| Formula | Space group | Case | Functional | Remark | Result | experiment |
|---|---|---|---|---|---|---|
| Ge₃SiO₈ | C2, #5 | In_Ge center (site 2 of 2), 1 in 6 | PBEsol | - | theoretical max. energy gap near E_F 3.369 eV; theoretical highest occupied to lowest unoccupied eigenvalue gap 0.000 eV | - |
| Mg₂GeHfO₆ | R3, #146 | Ga_Hf center, 1 in 4 | HSE06 | - | theoretical max. energy gap near E_F 5.309 eV; theoretical highest occupied to lowest unoccupied eigenvalue gap 0.211 eV; cell spin magnetic moment 1 μB; largest local spin magnetic moment μ_spin 0.141 μB | - |
| InGaPAs | I2₁2₁2₁, #24 | Cd_In center, 12.5% Cd | LDA | - | theoretical max. energy gap near E_F 0.299 eV; theoretical highest occupied to lowest unoccupied eigenvalue gap 0.000 eV | - |
| ZrSnS3Se | P3m1 | In substituting for Sn, 1 in 4 | LDA | doubtful | theoretical max. energy gap near E_F 0.338 eV | - |
| ScInGaAlO₆ | R3, #146 | In_Ga⁰ center, 40-atom cell | PBEsol | - | theoretical max. energy gap near E_F 3.013 eV; theoretical highest occupied to lowest unoccupied eigenvalue gap 3.013 eV | - |
| In₂SeS | P-6m2, #187 | Si_In center (next to 1 In and 3 Se), under +0.8% of biaxial strain in the (0001) plane, 6.25% Si | PBE+D3(BJ) | - | theoretical max. energy gap near E_F 0.293 eV; theoretical highest occupied to lowest unoccupied eigenvalue gap 0.000 eV | - |
| MoWSSe3 | P3m1 | neutral Se vacancy (site 3 of 3), 24-atom cell | HSEsol | doubtful: the step to a band edge, which was taken from another method's bands, may not hold here | theoretical max. energy gap near E_F 1.082 eV; theoretical highest occupied to lowest unoccupied eigenvalue gap 1.082 eV | - |
| SnGe2Si3N8 | Pm | - | HSEsol | - | theoretical max. energy gap near E_F 4.017 eV; theoretical highest occupied to lowest unoccupied eigenvalue gap 4.017 eV | - |
| B₆P₅N | Cm, #8 | S_P center (site 3 of 3), 20% S | PBEsol | - | theoretical max. energy gap near E_F 0.428 eV; theoretical highest occupied to lowest unoccupied eigenvalue gap 0.000 eV | - |
| willemite-II Si₃N₄ | - | B_Si center, 1 in 12 | HSE03 | - | theoretical max. energy gap near E_F 4.603 eV; theoretical highest occupied to lowest unoccupied eigenvalue gap 0.000 eV; cell spin magnetic moment 1 μB; largest local spin magnetic moment μ_spin 0.089 μB | undoped Si3N4 (amorphous): band gap 5.0 eV (stoichiometric) |
| InGaZnO₄ | R3m, #160 | In_Ga⁰ center, 28-atom cell | HSE06@PBE | - | theoretical max. energy gap near E_F 2.990 eV; theoretical highest occupied to lowest unoccupied eigenvalue gap 2.990 eV | undoped InGaZnO4 (phase not stated): band gap 3.4 eV |
| Mg2CdO3 | C2/m | P substituting for O (next to 2 Cd and 4 Mg), 5.56% P | vdW-DF | - | theoretical max. energy gap near E_F 1.052 eV; theoretical highest occupied to lowest unoccupied eigenvalue gap 0.000 eV | - |
| Cs₂SiF₆ | Fm-3m, #225 | Cuᵢ⁰ center, 36-atom cell | HSE06+D3(BJ) | doubtful | theoretical max. energy gap near E_F 1.926 eV | - |
| HfSnS₄ | Imma, #74 | Ga_Sn center, 1 in 4 | PBE | - | theoretical max. energy gap near E_F 0.408 eV; theoretical highest occupied to lowest unoccupied eigenvalue gap 0.000 eV | - |
| AlAs | I-4m2 | under +1.5% of biaxial strain in the (001) plane | PBE | - | theoretical max. energy gap near E_F 1.348 eV; theoretical highest occupied to lowest unoccupied eigenvalue gap 1.348 eV | unstrained AlAs (F-43m): band gap 2.17 eV (298 K) |
| SrAg₄PbO₄ | C2, #5 | - | r²SCAN+rVV10 | - | theoretical max. energy gap near E_F 2.074 eV; theoretical highest occupied to lowest unoccupied eigenvalue gap 2.074 eV | - |
| Y₂Sc₂InN₅ | R3m, #160 | - | HSE06 | - | theoretical max. energy gap near E_F 1.568 eV; theoretical highest occupied to lowest unoccupied eigenvalue gap 1.568 eV | - |
| Mo4SeTe7 | P3m1 | W substituting for Mo (site 4 of 4), 1 in 12 | LAK | - | theoretical max. energy gap near E_F 0.576 eV; theoretical highest occupied to lowest unoccupied eigenvalue gap 0.576 eV | - |
| SnSi₅C₆ | P3m1, #156 | Ga_Si center (site 2 of 5), 1 in 20 | optB88-vdW | - | theoretical max. energy gap near E_F 1.228 eV; theoretical highest occupied to lowest unoccupied eigenvalue gap 0.000 eV | - |
| spinel CoCr₂O₄ | Fd-3m, #227 | V_O⁰ center, 28-atom cell | r²SCAN0 | - | theoretical max. energy gap near E_F 3.274 eV; theoretical highest occupied to lowest unoccupied eigenvalue gap 3.274 eV; cell spin magnetic moment 12 μB; largest local spin magnetic moment μ_spin 2.930 μB | undoped CoCr2O4 (Fd-3m): band gap 2.5 eV (single crystal, 10 K, optical conductivity onset from reflectivity) |
| Ga₂AlAs₃ | Cm, #8 | Bi_As center (next to 1 Al and 3 Ga), under -1% of biaxial strain in the (001) plane, 1 in 15 | PBE0 | - | theoretical max. energy gap near E_F 2.507 eV; theoretical highest occupied to lowest unoccupied eigenvalue gap 2.507 eV | - |
| Ge₃Si₃N₈ | Pm, #6 | C_N center (site 1 of 8), 6.25% C | PBE+D3 | - | theoretical max. energy gap near E_F 1.534 eV; theoretical highest occupied to lowest unoccupied eigenvalue gap 0.578 eV | - |
| CsRbTeSe4 | Cm | neutral Te-on-Se antisite (site 1 of 2), 28-atom cell | r²SCAN+D4 | - | theoretical max. energy gap near E_F 1.215 eV; theoretical highest occupied to lowest unoccupied eigenvalue gap 1.215 eV | - |
| Ga₃P₂As | Cm, #8 | Ga_As⁰ center (site 2 of 2), 36-atom cell | LDA | - | theoretical max. energy gap near E_F 0.424 eV; theoretical highest occupied to lowest unoccupied eigenvalue gap 0.000 eV | - |
| MgCdZn₄O₆ | Cm, #8 | Mg_Zn⁰ center (site 3 of 4), 24-atom cell | HSE06@PBE | - | theoretical max. energy gap near E_F 2.491 eV; theoretical highest occupied to lowest unoccupied eigenvalue gap 2.491 eV | - |
| CaGe2O5 | P-1 | neutral O vacancy (site 2 of 5), 32-atom cell | r2SCAN | - | theoretical max. energy gap near E_F 2.792 eV; theoretical highest occupied to lowest unoccupied eigenvalue gap 2.792 eV | - |
| In₂Al₂AsSb₃ | Pm, #6 | Ge_As center (site 1 of 2), 1 in 4 | r2SCAN | - | theoretical max. energy gap near E_F 0.682 eV; theoretical highest occupied to lowest unoccupied eigenvalue gap 0.000 eV | - |
| Pb₃Se₂Te | C2/m, #12 | - | HSE06 | - | theoretical max. energy gap near E_F 0.886 eV; theoretical highest occupied to lowest unoccupied eigenvalue gap 0.886 eV | - |
| Mo₂S₂SeTe | P3m1, #156 | - | LDA | - | theoretical max. energy gap near E_F 0.347 eV; theoretical highest occupied to lowest unoccupied eigenvalue gap 0.347 eV | - |
| ZnInAlO₄ | Imma, #74 | Cd_In center, 1 in 4 | HSE06 | - | theoretical max. energy gap near E_F 2.822 eV; theoretical highest occupied to lowest unoccupied eigenvalue gap 0.000 eV; cell spin magnetic moment 1 μB; largest local spin magnetic moment μ_spin 0.129 μB | - |
| HfZrO₄ | Pc, #7 | - | HSE06@PBE | - | theoretical max. energy gap near E_F 5.972 eV; theoretical highest occupied to lowest unoccupied eigenvalue gap 5.972 eV | - |
| Ge₄S₂TeSe | Pm, #6 | Ge_Se⁰ center, 32-atom cell | LDA | - | theoretical max. energy gap near E_F 0.263 eV; theoretical highest occupied to lowest unoccupied eigenvalue gap 0.000 eV | - |